Calculated properties

Compound & Space group & System & Functional & Volume [Å³/atom] & expt. \\
\hline
lithium cobalt oxide LiCoO₂ & I4₁/amd & no spin & r²SCAN+U & 7.8 & LiCoO2 (R-3m): volume 8.04 Å³/atom (298 K, diffraction) \\
Fe$_5$Pt$_3$N & I-4m2 & - & DFT (r2SCAN) & 12.6 & - \\
BeB$_2$S$_4$ & I-42m & - & DFT (r2SCAN) & 14.0 & - \\
CaScO$_3$ & Pnma & - & DFT (r2SCAN) & 12.6 & - \\
Ba$_2$HgBi$_2$ & Ibam & - & r²SCAN+rVV10 & 39.4 & - \\
Bi$_2$Sc$_2$Hf$_3$S$_{12}$ & P1 & - & r²SCAN+rVV10 & 23.3 & - \\
RbEuGdF$_6$ & P-6 & - & DFT-PBE & 15.4 & - \\
Cs$_3$CoO$_4$ & I-42m & - & DFT (r2SCAN) & 23.3 & - \\
CsTlF4 & P4/mmm & - & r²SCAN+rVV10 & 21.2 & - \\
wurtzite MnO & - & - & r²SCANh & 13.0 & volume 13.26 Å³/atom (diffraction) \\
rock salt YN & - & - & r²SCAN+rVV10 & 14.6 & volume 14.50 Å³/atom (diffraction) \\
Cs$_2$ZnSiTe$_4$ & I-42m & - & DFT (r2SCAN) & 37.5 & - \\
LuMn$_5$Bi$_6$ & C2/m & - & DFT (r2SCAN) & 25.6 & - \\
Sc2BPS6 & R3 & - & r²SCAN+rVV10 & 20.0 & - \\
Li2AuF6 & C2/m & - & DFT (r2SCAN) & 10.8 & - \\
ZrPd$_3$ & P6$_3$/mmc & - & DFT (r2SCAN) & 16.0 & - \\
NaFe$_2$O$_4$ & P2/m & - & DFT (r2SCAN) & 11.5 & - \\
ordered Ba$_{0.5}$Sr$_{0.5}$B$_2$C$_2$ & I422 & - & DFT (r2SCAN) & 12.7 & - \\
SrMo$_2$O$_4$ & P2$_1$/m & - & r²SCAN+U & 14.5 & - \\
KLa$_2$CuSe$_6$ & C2/c & - & DFT (r2SCAN) & 28.2 & - \\
KNiAsO$_4$ & R-3 & - & DFT (r2SCAN) & 14.6 & - \\
Cu$_2$MgHfTe$_4$ & Cmm2 & - & HSEsol & 24.1 & - \\
InF$_3$ & R-3c & - & PBE0 & 16.4 & volume 15.19 Å³/atom (diffraction) \\
L12 Ni$_3$Sn & - & - & DFT (r2SCAN) & 12.5 & volume 13.03 Å³/atom (diffraction) \\
Pt$_3$Ga & I4/mmm & - & DFT (r2SCAN) & 15.1 & Pt3Ga (P4/mbm): volume 14.76 Å³/atom (diffraction) \\
Ba$_3$FeTe$_2$I$_4$ & P4$_2$/m & - & r²SCAN+rVV10 & 37.5 & - \\
Ca$_2$VO$_4$ & Cmce & - & r²SCAN+U+rVV10 & 11.8 & - \\
Cs$_3$LaF$_6$ & P2$_1$/c & - & DFT-PBE & 26.6 & - \\
ordered Ba$_{0.5}$Sr$_{0.5}$I$_2$ & Pmn2$_1$ & - & r²SCAN+rVV10 & 40.4 & - \\
CaTiN$_2$ & P4/nmm & - & rev-vdW-DF2 & 13.4 & CaTiN2 (Pmmn): volume 13.41 Å³/atom (293 K, diffraction) \\
ordered Cs$_{0.5}$Rb$_{0.5}$SrBr$_3$ & Immm & - & DFT (r2SCAN) & 40.4 & - \\
RbAsF6 & R-3 & - & hybrid DFT (HSE06) & 16.4 & - \\